First-principles data

PBEsol predicts that Cd3SSe2 (I-4m2) has a G_Hill of 15.98 GPa, a polycrystalline Young's modulus (Hill) of 43.74 GPa, an elastic constant C11 of 82.45 GPa, an elastic constant C12 of 34.88 GPa and an elastic constant C13 of 49.33 GPa.

MACE-MPA-0 (machine-learned potential) gives CdBe3SeTe3 (Pmm2) a G_Hill of 31.69 GPa, a polycrystalline Young's modulus (Hill) of 81.29 GPa, a Poisson's ratio (Hill) of 0.282, a speed of sound (longitudinal, polycrystalline) of 4.527 km s⁻¹, a transverse acoustic velocity vT in polycrystalline form of 2.493 km s⁻¹ and a θD from the mean sound velocity of 284.9 K.

MACE-MPA-0 (machine-learned potential) predicts that GaAlS3 (Cm) has a G_Hill of 31.67 GPa, a polycrystalline Young's modulus (Hill) of 83.01 GPa, a Poisson's ratio (Hill) of 0.310, a speed of sound (longitudinal, polycrystalline) of 5.935 km s⁻¹, a transverse acoustic velocity vT in polycrystalline form of 3.111 km s⁻¹ and a θD from the mean sound velocity of 384.4 K.

PBEsol predicts that ordered HgSe0.75Te0.25 (Pmm2) has a G_Hill of 14.03 GPa, a polycrystalline Young's modulus (Hill) of 38.39 GPa, a Poisson's ratio (Hill) of 0.368, a speed of sound (longitudinal, polycrystalline) of 2.903 km s⁻¹, a transverse acoustic velocity vT in polycrystalline form of 1.326 km s⁻¹ and a θD from the mean sound velocity of 142.6 K.

SevenNet-l3i5 (machine-learned potential) gives ordered InP0.5As0.5 (P-4m2) a G_Hill of 26.60 GPa, a polycrystalline Young's modulus (Hill) of 68.01 GPa, an elastic constant C11 of 87.97 GPa, an elastic constant C12 of 25.63 GPa, an elastic constant C13 of 37.85 GPa and an elastic constant C33 of 81.74 GPa.

SevenNet-l3i5+D3(BJ) (machine-learned potential) predicts that ordered LiTa0.5Nb0.5O3 (R-3) has a G_Hill of 82.42 GPa, a polycrystalline Young's modulus (Hill) of 207.2 GPa, an elastic constant C11 of 246.6 GPa, an elastic constant C12 of 64.00 GPa, an elastic constant C13 of 103.5 GPa and an elastic constant C33 of 246.9 GPa.

r2SCAN predicts that In2AlP3 (P3m1) has a G_Hill of 39.16 GPa, a polycrystalline Young's modulus (Hill) of 99.89 GPa, an elastic constant C11 of 133.9 GPa, an elastic constant C12 of 48.28 GPa and an elastic constant C13 of 39.35 GPa.

PET-OMAD-S (machine-learned potential) predicts that Al (Fm-3m) has a G_Hill of 37.25 GPa, a polycrystalline Young's modulus (Hill) of 96.99 GPa, an elastic constant C11 of 122.0 GPa, an elastic constant C12 of 61.32 GPa, an elastic constant C44 of 42.71 GPa and a Poisson's ratio (Hill) of 0.302. In the lab, it shows a shear modulus of 25 GPa (fcc, 298 K), a Young's modulus of 70 GPa (thin rod), a C11 of 108.2 GPa (fcc), a C12 of 60.41 GPa (single crystal, 300 K), a C44 of 28.21 GPa (single crystal, 293 K, adiabatic) and a Poisson's ratio of 0.33 (fcc).

PBE+D3(BJ) gives Mg2AsCl (R3m) a G_Hill of 8.58 GPa, a polycrystalline Young's modulus (Hill) of 23.30 GPa, an elastic constant C11 of 65.12 GPa, an elastic constant C12 of 38.67 GPa, an elastic constant C13 of 16.94 GPa and an elastic constant C33 of 22.08 GPa.

PBEsol gives Li2NbBiO6 (R3) a G_Hill of 28.84 GPa, a polycrystalline Young's modulus (Hill) of 76.09 GPa, an elastic constant C11 of 162.9 GPa, an elastic constant C12 of 83.23 GPa and an elastic constant C13 of 19.18 GPa.

SevenNet-l3i5 (machine-learned potential) predicts that CsRbFCl (P4mm) has a G_Hill of 3.83 GPa, a polycrystalline Young's modulus (Hill) of 10.42 GPa, an elastic constant C11 of 24.69 GPa, an elastic constant C12 of 11.37 GPa, an elastic constant C13 of 6.31 GPa and an elastic constant C33 of 16.79 GPa.

MACE-MPA-0 (machine-learned potential) gives ordered In0.5Al0.5P0.5Sb0.5 (P3m1) a G_Hill of 25.38 GPa, a polycrystalline Young's modulus (Hill) of 66.53 GPa, an elastic constant C11 of 91.31 GPa, an elastic constant C12 of 45.23 GPa, an elastic constant C13 of 34.01 GPa and an elastic constant C33 of 118.3 GPa.

PBEsol predicts that stishovite (silicon(IV) oxide) has a G_Hill of 209.3 GPa, a polycrystalline Young's modulus (Hill) of 506.6 GPa, an elastic constant C11 of 418.1 GPa, an elastic constant C12 of 195.9 GPa and an elastic constant C13 of 185.6 GPa. Experimentally, it has a shear modulus of 220 GPa (stishovite), a Young's modulus of 536.2 GPa (single crystal, Hill average of measured single-crystal constants), a C11 of 453 GPa (stishovite (rutile structure), 298 K), a C12 of 211 GPa (stishovite (rutile structure), 298 K) and a C13 of 203 GPa (stishovite (rutile structure), 298 K).

PBE gives wurtzite indium monophosphide a G_Hill of 31.07 GPa, a polycrystalline Young's modulus (Hill) of 79.41 GPa, an elastic constant C11 of 104.6 GPa, an elastic constant C12 of 42.35 GPa and an elastic constant C13 of 30.56 GPa. In the lab, InP (F-43m) shows a shear modulus of 33 GPa. In the lab, InP (zincblende, F-43m) shows a Young's modulus of 93.8 GPa (isotropic polycrystal average).

PBE predicts that wurtzite CdS (P63mc) has a G_Hill of 17.20 GPa, a polycrystalline Young's modulus (Hill) of 46.65 GPa, an elastic constant C11 of 78.57 GPa, an elastic constant C12 of 45.24 GPa and an elastic constant C13 of 37.76 GPa. As measured, CdS (P63mc) has a shear modulus of 15 GPa (hexagonal, 293 K, polycrystal average from single-crystal data), a Young's modulus of 42 GPa (hexagonal, polycrystal, 293 K), a C11 of 86.5 GPa (greenockite, single crystal, 298 K), a C12 of 52.08 GPa (B4 (α-ZnS type), 300 K) and a C13 of 46.2 GPa (hexagonal, single crystal, constant electric field).

MACE-MPA-0 (machine-learned potential) predicts that ordered PdGe0.25Si0.75 (R3) has a G_Hill of 16.54 GPa, a polycrystalline Young's modulus (Hill) of 47.40 GPa, an elastic constant C11 of 163.1 GPa, an elastic constant C12 of 98.56 GPa, an elastic constant C13 of 98.45 GPa and an elastic constant C33 of 141.0 GPa.